Formula & Space group & System & expt. & Method & Result \\
\hline
HfS$_3$ & P2$_1$/m & +1% uniaxial strain along [100] & - & rVV10 & V/N 21.2 Å³/atom \\
rhombohedral BN & - & at 1 GPa & BN (3-layer polytype, R3m) at ambient pressure: optical gap 5.95 eV (8 K, micro-photoluminescence) & MN12-SX & theoretical energy band gap 5.35 eV \\